Simulation summary

| compound | space group | system | observed | functional | remark | result |
|---|---|---|---|---|---|---|
| lutetium sulfide | R-3m | +2% biaxial strain in the (0001) plane, other dimensions held | - | r2SCAN+rVV10 | - | conduction-band effective mass 0.65 m_0 |
| CsLiZrF6 | P312 | -1.5% biaxial strain in the (0001) plane | - | G0W0+BSE | - | binding energy of the lowest Q = 0 exciton 3.709 eV; energy of the lowest optically active exciton 7.887 eV; index of refraction n at a wavelength of 589 nm accounting for electron-hole attraction 1.466 |
| Ga2AlN3 (gallium aluminum nitride) | C2221 | - | Ga2AlN3 (alloy, P63mc): band gap = 4.09 eV (film, photoluminescence peak) | r2SCAN | - | computed E_gap 2.98 eV |
| UCu2Si2 (uranium copper silicide) | P4/nmm | - | UCu2Si2 (I4/mmm): ordered moment = 2 μB (for U, neutron powder diffraction) | PBEsol | - | density of states within about 0.2 eV of the Fermi energy 1.550 states/eV per atom; spin polarisation near the Fermi level 78.85 %; maximum atom-resolved spin moment 1.885 Bohr magnetons |
| ZrCuSi (zirconium copper silicide) | P63/mmc | - | - | OFR2 | - | density of states within about 0.2 eV of the Fermi energy 0.447 states/eV per atom |
| intermetallic CuSn | P6/mmm | - | - | r2SCAN | doubtful | density of states within about 0.2 eV of the Fermi energy 0.387 states/eV per atom |
| FeNi3S4 (iron nickel sulfide) | P-43m | +2% biaxial strain in the (001) plane | - | PBEsol | - | magnetic moment 0.08 μ_B/atom |
| intermetallic TiAuAl | P63/mmc | - | - | HSE06 | - | average volume per atom 16.2 Å^3/atom |